crystal & symmetry & case & experiment & theory & remark & highest optical phonon frequency at Γ [cm-1] \\
\hline
LiSbSe2 & - & sheet, +2% biaxial strain in its plane & - & DFT (LDA) & without LO-TO splitting & 305 \\
In7P6As & Cm, No. 8 & - & - & PET-MAD-S 1.6 (machine-learned potential) & without LO-TO splitting & 329 \\
La5Pb3Br & P63/mcm, No. 193 & on the lattice of La5Pb3Cl & - & DFT-PBEsol & without LO-TO splitting & 176 \\
3C-carborundum & F-43m, No. 216 & +3% uniaxial strain along [110] & unstrained SiC (3C (zinc blende), F-43m): highest zone-centre phonon 797.5 cm⁻¹ (292 K, FTIR reflectance) & DFT-PBEsol & without LO-TO splitting & 789 \\
CoNi3Si2 & Pmc21, No. 26 & - & - & SevenNet-0 (machine-learned potential) & without LO-TO splitting & 376 \\
BaAg2ZrTe4 & Cmm2, No. 35 & +1% uniaxial strain along [100] & - & SevenNet-l3i5 (machine-learned potential) & without LO-TO splitting & 229 \\
Cu3Au-type TiPt3 & - & +2.4% biaxial strain in the (001) plane, other dimensions held & - & DFT-r2SCAN & without LO-TO splitting & 154 \\
CaPbAl4Se8 & P422, No. 89 & - & - & PET-MAD-S 1.6 (machine-learned potential) & without LO-TO splitting & 446 \\
B5P3N2 & R3m, No. 160 & - & - & PET-OMAD-S (machine-learned potential) & without LO-TO splitting & 993 \\
Cu3ZnO4 & Cmmm, No. 65 & - & - & MACE-MPA-0 (machine-learned potential) & without LO-TO splitting & 462 \\
Pb7SnS4Se4 & Cmmm, No. 65 & - & - & DFT-PBE & without LO-TO splitting & 205 \\
SrAg4AsSb & R3m, No. 160 & - & - & PET-OMAD-S (machine-learned potential) & without LO-TO splitting & 160 \\
MoAl & Cmmm, No. 65 & - & - & rev-vdW-DF2 & without LO-TO splitting & 354 \\
VWO5 & I4mm, No. 107 & - & - & PET-OMAD-S (machine-learned potential) & without LO-TO splitting & 965 \\
MgAg2In & Fm-3m, No. 225 & on the lattice of MgAg2Cd & - & DFT-PBE & without LO-TO splitting & 197 \\
Sc4BN5 & C2/m, No. 12 & - & - & PET-MAD-S 1.6 (machine-learned potential) & without LO-TO splitting & 686 \\
Ge2Si & Fm-3m, No. 225 & on the lattice of Pt2Si & - & SevenNet-l3i5 (machine-learned potential) & without LO-TO splitting & 273 \\
tin(II) oxide & Pmn21, No. 31 & -2% biaxial strain in the (010) plane & - & rVV10 & without LO-TO splitting & 455 \\
B2NP & P-6m2 & - & - & PBE+D3(BJ) & without LO-TO splitting & 1335 \\
alpha-tungstia & P4/nmm, No. 129 & - & - & PET-MAD-S 1.6 (machine-learned potential) & without LO-TO splitting & 1025 \\
InGaN2 & R-3m, No. 166 & at 4 GPa & - & optB88-vdW & without LO-TO splitting & 549 \\
WMoS4 & Pm, No. 6 & +2.25% biaxial strain in the (001) plane & - & PBE+D3(BJ) & without LO-TO splitting & 440 \\
ZrTiPd2Sn2 & P-4m2, No. 115 & at 4 GPa & - & DFT-PBE & without LO-TO splitting & 226 \\
SrMnP2 & P4/nmm & - & - & PET-OMat-S (machine-learned potential) & not the ground state; without LO-TO splitting & 388 \\